Computed values

ordered W₀.₅Mo₀.₅N (P6₃/mmc, #194); MACE-MPA-0 (machine-learned potential); compression modulus: 463 GPa
BVC2 (R3m); MACE-MPA-0 (machine-learned potential); elastic constant C11: 281.3 GPa; elastic constant C12: 127.0 GPa; elastic constant C13: 103.0 GPa; elastic constant C33: 335.4 GPa; elastic constant C44: -21.51 GPa
NaPb (Pm-3m, #221); PBE; electronic DOS in a window of about ±0.2 eV centered on the Fermi energy: 0.448 states/eV per atom; Fermi velocity averaged over the Fermi surface: 11.19 10⁵ m/s; GH: 8.42 GPa; Hill-averaged Young's modulus: 22.60 GPa; elastic constant C11: 26.51 GPa; elastic constant C12: 22.49 GPa
HfSn₃S₇Se (P3m1, #156); GLLB-SC; orientationally averaged effective hole mass (harmonic average): 0.566 m0
germanium(IV) nitride (I-43d, #220); PBEsol (remark: doubtful); orientationally averaged effective hole mass (harmonic average): 1.503 m0
TaNb2P3 (Cm); MACE-MPA-0+D3(BJ) (machine-learned potential); volume per atom: 15.1 A^3/atom
ordered InP₀.₂₅As₀.₂₅Sb₀.₅ (Pm, #6); PBE; density: 5.245 g/cm³; mean nearest-neighbour distance: 2.681 Å; length of lattice vector a: 6.327 Å; b lattice parameter: 4.489 Å; c: 9.014 Å; cell angle beta (conventional cell): 90.03 degrees
YSc₂InN₄ (I4/mmm, #139); PBEsol; elastic constant C33: 339.7 GPa; elastic constant C44: 126.2 GPa; ν_VRH: 0.235; polycrystalline longitudinal sound velocity: 7.751 km/s; polycrystalline transverse sound velocity: 4.561 km/s; θD from the mean sound velocity: 650.5 K
RuNi₂Ga (Fm-3m, #225); PBEsol (remark: doubtful: it includes the strain energy of another functional's geometry); enthalpy of formation: 0.01 eV/atom
ordered In₀.₅Ga₀.₅P₀.₅Sb₀.₅ (Pmm2, #25), +2.4% (100) biaxial strain, out-of-plane dimension fixed; SevenNet-0 (machine-learned potential); energy relative to the unstrained structure: 10.11 meV atom⁻¹; average in-plane stress (σxx + σyy)/2 (tensile > 0): 2.257 GPa
W3S4Se2, sheet, +2.4% biaxial strain in its plane; r2SCAN; calculated band gap: 1.26 eV
zinc metastannate (R3m, #160), (0001) in-plane biaxial strain of +2.4%; rev-vdW-DF2; length of lattice vector a: 3.497 Å; c: 17.43 Å; density: 6.264 g/cm³; mean nearest-neighbour distance: 2.062 Å; maximum distance from O to its first-shell neighbors: 2.293 Å; ε⊥ (normal to the (0001) plane): -2.940 %
SbNbCl4I4 (Pmmm); PBE+D3(BJ); enthalpy of formation: -0.87 eV/atom
ordered Ta₀.₅Nb₀.₅W (F-43m, #216); PBEsol; length of lattice vector a: 6.411 Å; density: 16.17 g/cm³; mean nearest-neighbour distance: 2.776 Å
ilmenite-type MnSnO3 (R-3), -2.25% biaxial strain in the (0001) plane; LDA; maximum local spin moment: 4.715 Bohr magnetons
Sc₂GaN₃ (P-3m1, #164), with the lattice vectors of Sc₂InN₃; HSE06; calculated band gap: 1.99 eV
TaWC2 (P4/mmm); PBEsol; electronic DOS in a window of about ±0.2 eV centered on the Fermi energy: 0.386 states/eV per atom; Fermi velocity averaged over the Fermi surface: 8.641 10⁵ m/s
ordered ZnTe₀.₂₅Se₀.₇₅ (R3m, #160); PBEsol; elastic constant C13: 35.65 GPa; elastic constant C33: 110.9 GPa; elastic constant C44: 23.64 GPa
lithium manganese arsenate (Pnma, #62), uniaxial strain ∥ [001]: +1%; PBE (remark: not the ground state); length of lattice vector a: 10.79 Å; b lattice parameter: 6.214 Å; c: 5.024 Å; density: 3.959 g/cm³; mean nearest-neighbour distance: 1.846 Å; distance from arsenic to the closest atom in its first coordination shell: 1.702 Å
Ga₅AlP₆ (Pm, #6); PBEsol; distance from phosphorus to the closest atom in its first coordination shell: 2.352 Å; maximum distance from P to its first-shell neighbors: 2.363 Å
PbSb2O6-type SrSb2O6 (P-31m), +3% biaxial strain in the (0001) plane, other dimensions held; GLLB-SC; calculated minimum direct energy gap: 4.844 eV
NaCuHg (P-6m2, #187); RPBE (remark: doubtful: it relaxed to a cell whose proportions differ from the given one's by over 8%); θD from the mean sound velocity: 181.0 K
rock salt barium sulphide (Fm-3m, #225); LAK (remark: without LO-TO splitting); top zone-centre optical mode: 146 cm⁻¹; vs measured: highest zone-centre phonon = 150 cm⁻¹ (infrared reflection TO mode)
HfTa₂Nb₂N₅ (I4mm, #107); MACE-MPA-0 (machine-learned potential) (remark: without LO-TO splitting); top zone-centre optical mode: 576 cm⁻¹